Calculated properties

- GaSb (gallium(III) antimonide) (space group No. 186), on the lattice of InSb: DFT (r2SCAN) (remark: without LO-TO splitting) highest zone-center phonon 173 cm-1 [experiment: GaSb (F-43m): highest zone-centre phonon 226 cm⁻¹ (by Raman scattering, on a bulk sample)]
- KN3 (potassium azide) (space group No. 123): DFT-PBEsol (remark: without LO-TO splitting) highest zone-center phonon 2212 cm-1 [experiment: KN3 (I4/mcm): highest zone-centre phonon 2030 cm⁻¹ (powder, IR spectroscopy)]
- ZrHf3Si8 (space group No. 8): SevenNet-l3i5 (machine-learned potential) (remark: without LO-TO splitting) highest zone-center phonon 403 cm-1
- SnSSe (space group No. 186): PBE+D3 (remark: without LO-TO splitting) highest zone-center phonon 313 cm-1
- YAlO3 (yttrium monoaluminate) (space group No. 155), +1.2% uniaxial strain along [1-100]: DFT (r2SCAN) (remark: without LO-TO splitting) highest zone-center phonon 713 cm-1
- CeSnO4 (space group No. 15): SevenNet-0 (machine-learned potential) (remark: without LO-TO splitting) highest zone-center phonon 615 cm-1
- orthorhombic barium dichloride (space group No. 62), -0.75% biaxial strain in the (100) plane: DFT-PBEsol (remark: without LO-TO splitting) highest zone-center phonon 208 cm-1
- CdBr2 (cadmium dibromide), two-dimensional structure: DFT (r2SCAN) (remark: without LO-TO splitting) highest zone-center phonon 181 cm-1
- cubic aluminium nitride (space group No. 216), +1.5% uniaxial strain along [111]: PBE+D4 (remark: without LO-TO splitting) highest zone-center phonon 652 cm-1 [experiment: AlN (F-43m): highest zone-centre phonon 646 cm⁻¹ (film, infrared spectroscopic ellipsometry)]
- Sb2GeO5 (space group No. 36): MACE-MPA-0+D3(BJ) (machine-learned potential) (remark: without LO-TO splitting) highest zone-center phonon 801 cm-1
- Hf2SnSiO8 (space group I-4m2), +1.5% biaxial strain in the (100) plane: DFT (r2SCAN) (remark: without LO-TO splitting) highest zone-center phonon 929 cm-1
- rocksalt zirconium(III) nitride (space group No. 225), +2.4% biaxial strain in the (001) plane: AM05 (remark: without LO-TO splitting) highest zone-center phonon 515 cm-1
- GdGaO3 (gadolinium orthogallate) (space group No. 167): SevenNet-0 (machine-learned potential) (remark: without LO-TO splitting) highest zone-center phonon 660 cm-1
- BaGaGeH (space group No. 156), +3% biaxial strain in the (11-20) plane: PBE+D3 (remark: without LO-TO splitting) highest zone-center phonon 1051 cm-1
- MgS2 (space group No. 166): DFT-PBEsol (remark: without LO-TO splitting) highest zone-center phonon 508 cm-1
- SnSi5 (space group No. 36): DFT (LDA) (remark: without LO-TO splitting) highest zone-center phonon 512 cm-1
- ZrGeSiO6 (space group No. 3): SevenNet-l3i5 (machine-learned potential) (remark: without LO-TO splitting) highest zone-center phonon 1054 cm-1
- SnSiO4 (space group No. 4): MACE-MPA-0 (machine-learned potential) (remark: without LO-TO splitting) highest zone-center phonon 1037 cm-1
- zincblende gallium monoarsenide (space group No. 216), +1.5% biaxial strain in the (001) plane: DFT-PBEsol (remark: without LO-TO splitting) highest zone-center phonon 258 cm-1 [experiment: unstrained GaAs (F-43m): highest zone-centre phonon 269.1 cm⁻¹ (polycrystal, 295 K, micro-Raman)]
- LiBiO3 (space group R3c), on the lattice of LiNbO3: MACE-MPA-0 (machine-learned potential) (remark: without LO-TO splitting) highest zone-center phonon 642 cm-1
- BaNCSCl (space group No. 11), +3% uniaxial strain along [010]: DFT-PBE (remark: without LO-TO splitting) highest zone-center phonon 2077 cm-1
- PdAs2 (space group Pa-3): MACE-MPA-0 (machine-learned potential) (remark: without LO-TO splitting) highest zone-center phonon 237 cm-1
- MoSn2 (space group No. 180), +0.8% biaxial strain in the (0001) plane: DFT-PBEsol (remark: without LO-TO splitting) highest zone-center phonon 211 cm-1
- MnMoSi2 (space group No. 4): MACE-MPA-0 (machine-learned potential) (remark: without LO-TO splitting) highest zone-center phonon 419 cm-1
- CaMg7Si4 (space group No. 215): PET-OMAD-S+D3(BJ) (machine-learned potential) (remark: without LO-TO splitting) highest zone-center phonon 340 cm-1
- K5NaTe3 (space group P-62m): DFT-PBE (remark: without LO-TO splitting) highest zone-center phonon 214 cm-1
- Ba3Hg3As2P (space group No. 174): PET-OMat-S (machine-learned potential) (remark: without LO-TO splitting) highest zone-center phonon 157 cm-1
- MgWO4 (magnesium wolframate) (space group No. 141): PET-MAD-S 1.6 (machine-learned potential) (remark: without LO-TO splitting) highest zone-center phonon 982 cm-1 [experiment: MgWO4 (wolframite, P2/c): highest zone-centre phonon 916.8 cm⁻¹ (highest Raman-active mode (Ag); infrared modes not listed, Raman spectroscopy)]
- HfZrO4 (hafnium zirconate) (space group No. 115), -2.25% biaxial strain in the (001) plane: DFT-PBE (remark: without LO-TO splitting) highest zone-center phonon 688 cm-1
- LiInPCl (space group R3m), at 4 GPa: PBE+D3(BJ) (remark: without LO-TO splitting) highest zone-center phonon 317 cm-1
- K2Se3 (space group Cmc21), -2% biaxial strain in the (010) plane: CHGNet 0.3.0 (machine-learned potential) (remark: doubtful: it relaxed to a cell whose proportions differ from the given one's by over 8%; without LO-TO splitting) highest zone-center phonon 179 cm-1
- orthorhombic tridymite (silicon(IV) oxide) (space group No. 20), +1% biaxial strain in the (001) plane: PET-OMAD-S (machine-learned potential) (remark: without LO-TO splitting) highest zone-center phonon 1231 cm-1 [experiment: unstrained SiO2 (P42/mnm): highest zone-centre phonon 966.2 cm⁻¹ (Raman)]